Zr₃SiO₈ (P2/m, no. 10) by GGA-PBEsol => calculated band gap 2.54 eV
Nb2O5 (Pmmn) by GGA-PBEsol => volume 13.9 Å³ per atom; vs experimental value: Nb2O5 (C2/c): volume 11.91 Å³/atom (diffraction)